Computed values

SrIn2As2 (P6_3/mmc)
functional: Boltzmann equation in r²SCAN+rVV10
average frequency-normalised phonon broadening at 300 K from r2SCAN including dispersion interactions: 0.9 %

B2 RhGa
functional: r2SCAN
ρ: 10.59 g/cc
signed distance to the hull of all other phases (positive above): -59 meV atom⁻¹
cohesive energy: 4.87 eV atom⁻¹
density of states at the Fermi level: 0.30 per eV per atom

anduoite (ruthenium diarsenide)
functional: r2SCAN
ρ: 8.24 g/cc
signed distance to the hull of all other phases (positive above): -139 meV atom⁻¹
cohesive energy: 4.46 eV atom⁻¹
measured: density = 8.364 g/cm³ (loellingite, 298 K)

KCu2Se2 (I4/mmm)
functional: r2SCAN
ρ: 5.02 g/cc
signed distance to the hull of all other phases (positive above): -23 meV atom⁻¹
cohesive energy: 3.39 eV atom⁻¹
density of states at the Fermi level: 0.52 per eV per atom

AlB2-type HfB2 (P6/mmm)
functional: r2SCAN
bulk modulus B0: 257 GPa
measured: bulk modulus = 282 GPa (powder, radial X-ray diffraction under pressure)

In3Te4 (R-3m)
functional: optB86b-vdW
ρ: 6.56 g/cc
signed distance to the hull of all other phases (positive above): -7 meV atom⁻¹
density of states at the Fermi level: 0.22 per eV per atom

HfZnAl2 (P4/mmm)
functional: r2SCAN
V/N: 16.3 Å³/atom

MnNi4Zn3 (R-3m)
functional: r2SCAN
width of the photon-energy interval showing hyperbolic behaviour: 0.00 eV
C*ab: 8
CIE 1976 lightness (L*): 79
colour coordinate a*: -1
b* (yellowness/blueness): 8
minimum principal-axis plasma energy ħω_p,min: 5.71 eV